Simulation summary

When the (001) surface of β-MnO2 (space group P42/mnm) (5.7 Å film) is calculated with PW91 (remark: not the ground state), the ionization potential is 5.72 eV. When the (110) surface of Fe2PtPd (space group Pmmm) (6.5 Å film) is calculated with DFT (PBEsol), the surface energy is 2.05 J/m². We ran HSE06 hybrid DFT on NiO (space group R-3m) (remark: doubtful: the step to a band edge, which was taken from another method's bands, may not hold here) and found that its calculated widest gap near the Fermi level is 4.534 eV and its calculated gap between filled and empty levels is 4.534 eV. As measured, it has a band gap of 4.0 eV (powder, O K-edge x-ray emission and absorption). We ran MACE-MPA-0+D3(BJ) (machine-learned potential) on Sb substituting for Mg in MgZnO2 (space group P-4m2) (1 in 8) and found that its substitution energy is 5.15 eV.